DFT results

Compound	Space group	System	Method	Result	measured
orthorhombic Lu3O3BrCl2	Pmmn	-	DFT-PBE	net magnetic moment μ 0.0 μB/atom	-
tetragonal Li2BeGeO4	I-4	-	PBE0	calculated lowest direct bandgap 7.30 eV; ρ_calc 3.56 g/cc	-
defect chalcopyrite magnesium gallium selenide	-	-	DFT-PBE	calculated lowest direct bandgap 1.80 eV	band gap = 2.96 eV (defect chalcopyrite-like, tetragonal, powder, 300 K, UV-Vis-NIR diffuse reflectance)
tetragonal cobalt trifluoride	I4/mcm	double counting: following, kelvin: 600	PBEsol+DMFT at 600 K	DMFT magnetic-ion character of the band-edge states (lesser of the two edge values, 0 if there is no gap or a broad band defines it) 94 %	-
tetragonal TiIF3	P4/nmm	-	r²SCAN+D4	net magnetic moment μ 0.0 μB/atom	-
monoclinic NaCo3O6	C2/m	-	r²SCAN+U	net magnetic moment μ 0.0 μB/atom	-
hexagonal LiLa	P-6m2	-	DFT-PBE	calculated Eg 0.0 eV	-
tetragonal Ce2RuZn4	P4/nmm	-	DFT-PBE	ρ_calc 7.95 g/cc; decomposition energy ΔEd (compound minus competing phases) -58 meV per atom; energy of cohesion 3.20 eV/atom; DOS at EF 1.61 per eV per atom	-